First-principles data

Compound & Space group & Case & lab value & Functional & Result \\
\hline
LiTlCoS$_2$ & Imma & transition: Néel & - & r2SCAN fit to orders & Néel temperature in the mean-field approximation from a fit to the energies of magnetic configurations 540 K; Curie–Weiss temperature Θ$_{CW}$ from exchange parameters fitted to magnetic orderings -605 K; spin-wave bandwidth from exchange constants fitted to magnetic orderings 85 meV; magnon velocity from energy mapping 35.6 km/s \\
MnCl2 & Pnnm & transition: Néel & MnCl2 (R-3m): Curie-Weiss temperature = -3.3 K (by magnetisation measurements) & r2SCAN+U fit to orders & Néel temperature in the mean-field approximation from a fit to the energies of magnetic configurations 120 K; Curie–Weiss temperature Θ$_{CW}$ from exchange parameters fitted to magnetic orderings -103 K; spin-wave bandwidth from exchange constants fitted to magnetic orderings 14 meV; magnon velocity from energy mapping 5.1 km/s \\
LiFeO$_2$ & Pnnm & transition: Néel & - & r2SCAN+U fit to orders, mean field & Néel temperature in the mean-field approximation from a fit to the energies of magnetic configurations 809 K \\
Na$_2$NiPdF$_6$ & Pc & transition: Néel & - & r2SCAN+U fit to orders, mean field & Néel temperature in the mean-field approximation from a fit to the energies of magnetic configurations 364 K \\
Mn2SnS4 & Cmmm & transition: Néel & - & r2SCAN fit to orders, mean field & Néel temperature in the mean-field approximation from a fit to the energies of magnetic configurations 304 K \\
CrF$_2$ & I4/mcm & transition: Néel & - & r2SCAN+U fit to orders, mean field & Néel temperature in the mean-field approximation from a fit to the energies of magnetic configurations 766 K \\
CsMnI$_3$ & Pm-3m & - & - & r2SCAN+rVV10 fit to orders, mean field & Néel temperature in the mean-field approximation from a fit to the energies of magnetic configurations 168 K \\
RbMoTeF$_5$ & P-1 & transition: Néel & - & r2SCAN+U fit to orders & Néel temperature in the mean-field approximation from a fit to the energies of magnetic configurations 271 K; Curie–Weiss temperature Θ$_{CW}$ from exchange parameters fitted to magnetic orderings -259 K; spin-wave bandwidth from exchange constants fitted to magnetic orderings 31 meV; magnon velocity from energy mapping 17.7 km/s \\
BaMn$_2$P$_2$ & I4/mmm & transition: Néel & - & r2SCAN fit to orders, mean field & Néel temperature in the mean-field approximation from a fit to the energies of magnetic configurations 1557 K \\
cubic TlMnCl$_3$ & - & transition: Néel & - & r2SCAN+U+rVV10 fit to orders, mean field & Néel temperature in the mean-field approximation from a fit to the energies of magnetic configurations 174 K \\
VOsLi2O6 & R3, no. 146 & transition: Néel & - & r2SCAN+U fit to orders & Néel temperature in the mean-field approximation from a fit to the energies of magnetic configurations 360 K; Curie–Weiss temperature Θ$_{CW}$ from exchange parameters fitted to magnetic orderings -535 K; spin-wave bandwidth from exchange constants fitted to magnetic orderings 77 meV; magnon velocity from energy mapping 51.7 km/s \\
Co$_5$Se$_4$I$_2$ & P-4m2 & transition: Néel & - & r2SCAN+rVV10 fit to orders & Néel temperature in the mean-field approximation from a fit to the energies of magnetic configurations 515 K; Curie–Weiss temperature Θ$_{CW}$ from exchange parameters fitted to magnetic orderings -1004 K; spin-wave bandwidth from exchange constants fitted to magnetic orderings 117 meV \\
Mn$_2$FeCl$_6$ & Pnnm & transition: Néel & - & r2SCAN+U+rVV10 fit to orders & Néel temperature in the mean-field approximation from a fit to the energies of magnetic configurations 138 K; Curie–Weiss temperature Θ$_{CW}$ from exchange parameters fitted to magnetic orderings -138 K; spin-wave bandwidth from exchange constants fitted to magnetic orderings 18 meV; magnon velocity from energy mapping 6.4 km/s \\
MnS & P4/nmm & - & - & r2SCAN+rVV10 fit to orders, mean field & Néel temperature in the mean-field approximation from a fit to the energies of magnetic configurations 1439 K \\
FeO & I4$_1$/acd & transition: Néel & FeO (Fm-3m): Curie-Weiss temperature = -570 K (fit above 198 K; probably not exactly stoichiometric, magnetic susceptibility) & r2SCAN+U fit to orders & Néel temperature in the mean-field approximation from a fit to the energies of magnetic configurations 261 K; Curie–Weiss temperature Θ$_{CW}$ from exchange parameters fitted to magnetic orderings -330 K; spin-wave bandwidth from exchange constants fitted to magnetic orderings 54 meV; magnon velocity from energy mapping 13.5 km/s \\
RbFeO2 & I-42d & transition: Néel & - & r2SCAN fit to orders, mean field & Néel temperature in the mean-field approximation from a fit to the energies of magnetic configurations 1861 K \\
Cr$_2$O$_5$ & C2/m & transition: Néel & - & r2SCAN+U fit to orders, mean field & Néel temperature in the mean-field approximation from a fit to the energies of magnetic configurations 453 K \\
Sr$_2$Co$_2$O$_5$ & Pnma & transition: Néel & - & r2SCAN+U fit to orders & Néel temperature in the mean-field approximation from a fit to the energies of magnetic configurations 774 K; Curie–Weiss temperature Θ$_{CW}$ from exchange parameters fitted to magnetic orderings -730 K; spin-wave bandwidth from exchange constants fitted to magnetic orderings 127 meV; magnon velocity from energy mapping 28.8 km/s \\
NeFe$_2$F$_6$ & Fm-3m & - & - & r2SCAN+U fit to orders, mean field & Néel temperature in the mean-field approximation from a fit to the energies of magnetic configurations 644 K \\
BaMnO$_2$ & P2$_1$/c & transition: Néel & - & r2SCAN+U fit to orders, mean field & Néel temperature in the mean-field approximation from a fit to the energies of magnetic configurations 640 K \\
CoO & P42/mnm & transition: Néel & CoO (MgO type, Fm-3m): Curie-Weiss temperature = -330 K & r2SCAN+U fit to orders & Néel temperature in the mean-field approximation from a fit to the energies of magnetic configurations 142 K; Curie–Weiss temperature Θ$_{CW}$ from exchange parameters fitted to magnetic orderings -292 K; spin-wave bandwidth from exchange constants fitted to magnetic orderings 30 meV \\
RbCr$_2$AsSe$_2$ & P-6m2 & transition: Néel & - & r2SCAN+rVV10 fit to orders, mean field & Néel temperature in the mean-field approximation from a fit to the energies of magnetic configurations 735 K \\
Cs2BeMn2Te4 & P42/nnm & transition: Néel & - & r2SCAN+rVV10 fit to orders & Néel temperature in the mean-field approximation from a fit to the energies of magnetic configurations 354 K; Curie–Weiss temperature Θ$_{CW}$ from exchange parameters fitted to magnetic orderings -418 K; spin-wave bandwidth from exchange constants fitted to magnetic orderings 37 meV; magnon velocity from energy mapping 16.7 km/s \\
Mg$_4$Ni$_3$O$_8$ & I4/mmm & transition: Néel & - & r2SCAN fit to orders & Néel temperature in the mean-field approximation from a fit to the energies of magnetic configurations 712 K; Curie–Weiss temperature Θ$_{CW}$ from exchange parameters fitted to magnetic orderings -835 K; spin-wave bandwidth from exchange constants fitted to magnetic orderings 185 meV; magnon velocity from energy mapping 73.1 km/s \\
NaMo$_2$F$_7$ & Fm-3m & transition: Néel & - & r2SCAN+U fit to orders & Néel temperature in the mean-field approximation from a fit to the energies of magnetic configurations 377 K; Curie–Weiss temperature Θ$_{CW}$ from exchange parameters fitted to magnetic orderings -386 K; spin-wave bandwidth from exchange constants fitted to magnetic orderings 65 meV; magnon velocity from energy mapping 23.1 km/s \\
CsFeGeO4 & I-4 & transition: Néel & - & r2SCAN fit to orders, mean field & Néel temperature in the mean-field approximation from a fit to the energies of magnetic configurations 72 K \\
BaMnZnP$_2$ & P4$_2$/mmc & transition: Néel & - & r2SCAN fit to orders, mean field & Néel temperature in the mean-field approximation from a fit to the energies of magnetic configurations 1068 K \\
SrVHO2 & P4/mmm & - & - & r2SCAN fit to orders, mean field & Néel temperature in the mean-field approximation from a fit to the energies of magnetic configurations 646 K \\
Ag$_2$MgFe$_2$S$_5$ & Cm & transition: Néel & - & r2SCAN fit to orders, mean field & Néel temperature in the mean-field approximation from a fit to the energies of magnetic configurations 1506 K \\
Fe$_2$OCl$_4$ & Cmc2$_1$ & transition: Néel & - & r2SCAN+U+rVV10 fit to orders, mean field & Néel temperature in the mean-field approximation from a fit to the energies of magnetic configurations 818 K \\
KNiCoF6 & Cccm & transition: Néel & - & r2SCAN+U fit to orders, mean field & Néel temperature in the mean-field approximation from a fit to the energies of magnetic configurations 523 K \\
W$_3$Mo$_2$Se$_6$Cl$_6$ & P31m & transition: Néel & - & r2SCAN+rVV10 fit to orders, mean field & Néel temperature in the mean-field approximation from a fit to the energies of magnetic configurations 1363 K \\